crystal  symmetry  case  theory  remark  result  experiment
RhCo  P6̄m2, hexagonal  -  DFT-PBE  -  density of states within about 0.2 eV of the Fermi energy 1.123 states/eV per atom; mean magnitude of the group velocity on the Fermi surface 3.545 10⁵ m/s; spin polarisation of the electronic states near the Fermi level -21.38 %; maximum local spin moment 1.937 Bohr magnetons  -
Ruddlesden-Popper Ba₂RuO₄  -  -  DFT-PBE  doubtful: it includes the strain energy of another functional's geometry  ΔHf -2.00 eV atom⁻¹  -
Mo₃ReS₈  P6̄m2, hexagonal  -2.4% biaxial strain in the (0001) plane  PBE+D3(BJ)  -  mean atomic volume 16.5 Å³/atom  -
ScAgI₄  P2/m, monoclinic  -  PBE+D3(BJ)  -  ΔHf -1.16 eV atom⁻¹  -
La₃Pb  Pm3̄m, cubic  -  DFT (LDA)  -  density of states within about 0.2 eV of the Fermi energy 1.228 states/eV per atom; VRH shear modulus G 23.92 GPa; isotropic Young's modulus in the Voigt–Reuss–Hill (VRH) scheme 61.61 GPa; C11 69.73 GPa; C12 37.67 GPa; C44 31.29 GPa  -
SnCdSeTe  -  two-dimensional structure  rev-vdW-DF2  -  computed bandgap 0.00 eV  -
NaAgCl₂  P4/mmm, tetragonal  -  DFT-PBE  -  mean atomic volume 22.4 Å³/atom  -
D03 triiron silicide  -  -  MACE-MPA-0 (machine-learned potential)  -  mean atomic volume 11.2 Å³/atom  volume 11.34 Å³/atom (diffraction)
HfSiC₂  P3m1, trigonal  -  DFT-r2SCAN  -  orientationally averaged effective hole mass (harmonic average) 1.062 m0  -
Nb2CO  R-3m  -  DFT-PBEsol  -  mean atomic volume 11.3 Å³/atom  -
InGaS₂  P6̄m2, hexagonal  -  r²SCAN+D3(BJ)-ATM  -  mean atomic volume 24.1 Å³/atom  -
B2 ScRu  Pm-3m  -  DFT-r2SCAN  -  mean atomic volume 16.3 Å³/atom  volume 16.43 Å³/atom (diffraction)
MgZnO₂  P4̄m2, tetragonal  -  DFT (LDA)  -  lowest ω_opt(Γ) (< 0 if imaginary) 183.8 cm⁻¹  -
NbMo₃Se₈  Imm2, orthorhombic  -  rev-vdW-DF2  -  ΔHf -0.69 eV atom⁻¹  -
AsRuO₃  R3m, rhombohedral  -  DFT-r2SCAN  -  mean atomic volume 13.3 Å³/atom  -
copper (Cu)  Fm3̄m, cubic  -  DFT-PBEsol  -  density of states within about 0.2 eV of the Fermi energy 0.312 states/eV per atom; mean magnitude of the group velocity on the Fermi surface 10.67 10⁵ m/s  -
Ni₃Sn₃Bi  Cm, monoclinic  -  SevenNet-0 (machine-learned potential)  without LO-TO splitting  highest-frequency Γ mode without LO–TO splitting 191 cm⁻¹  -
MnPO₃  C2/m, monoclinic  -  DFT-r2SCAN  -  maximum local spin moment 4.514 Bohr magnetons  -
In₃AlO₆  R3, rhombohedral  -  DFT-PBEsol  -  conduction-band effective mass 0.21 m0  -
β-tridymite silicon dioxide  P6₃/mmc, hexagonal  +1% biaxial strain in the (0001) plane  DFT-PBEsol  -  a 5.312 angstrom; cell length c 8.520 angstrom; ρ_calc 1.917 g/cm^3; mean nearest-neighbour (NN) spacing 1.615 angstrom; shortest Si nearest-neighbour distance 1.610 angstrom; longest Si bond length in the first coordination shell 1.619 angstrom  unstrained SiO2 (high tridymite, P63/mmc): density 2.2 g/cm³ (high-temperature form); unstrained SiO2 (α-tridymite (hexagonal), P63/mmc): a = 5, c = 8.26 Å (high-temperature hexagonal form)
Al₄TeSe₂S  P3m1, trigonal  -  HSE06@PBE  -  computed bandgap 1.30 eV  -
BST50 (BaSrTi₂O₆)  P4/mmm, tetragonal  +1.5% uniaxial strain along [001]  PET-OMAD-S (machine-learned potential)  -  elastic strain energy 2.135 meV atom⁻¹; uniaxial tensile stress (negative in compression) 3.689 GPa  -
Hf₂V₂GeSi  P4mm, tetragonal  -  DFT-r2SCAN  -  ΔHf -0.74 eV atom⁻¹  -
ScGaO₃  Cm, monoclinic  -  DFT-PBEsol  -  lowest ω_opt(Γ) (< 0 if imaginary) 63.08 cm⁻¹; mean high-frequency relative permittivity 4.566; n_avg (long-wavelength limit, mean over directions) 2.137  -
Nb3AsP2  Imm2  -  DFT-PBE  -  mean atomic volume 16.5 Å³/atom  -
As₄P₃I₃  -  two-dimensional structure, +4% biaxial strain in its plane  HSE06@PBE  doubtful  IP 5.66 eV  -
Hf₂NbCN₂  Imm2, orthorhombic  -  DFT-PBEsol  -  ΔHf -1.50 eV atom⁻¹  -
Mg₂Pt₂TlHgSi₂  P3m1, trigonal  -  DFT-PBE  -  a 4.204 angstrom; cell length c 21.74 angstrom; ρ_calc 8.983 g/cm^3; mean nearest-neighbour (NN) spacing 2.673 angstrom; shortest Tl nearest-neighbour distance 3.176 angstrom; longest Tl bond length in the first coordination shell 3.666 angstrom  -
GeSi₂  P3̄m1, trigonal  +1% biaxial strain in the (0001) plane  DFT (LDA)  -  conduction-band effective mass 0.27 m0  -
Sn₂SSe  Imma, orthorhombic  -  PET-OMat-S (machine-learned potential)  -  ΔHf -0.42 eV atom⁻¹  -
Zn2InAlO5  P63/mmc  +1% biaxial strain in the (0001) plane  DFT-r2SCAN  -  static relative permittivity 9.7  -
Rh₂NiCu₂Al₅  C2/m, monoclinic  +1.6% uniaxial strain along [010]  DFT-PBEsol  -  mean atomic volume 13.8 Å³/atom  -